Calculated properties

r²SCAN gives rock-salt columbium carbide (Fm-3m) a volume per atom of 11.2 Å3/atom. As measured, NbC (Fm-3m) has a volume of 11.16 Å³/atom (diffraction).
r2SCAN+rVV10 gives Hf2NbO6Br (Cmcm) a volume per atom of 15.4 Å3/atom.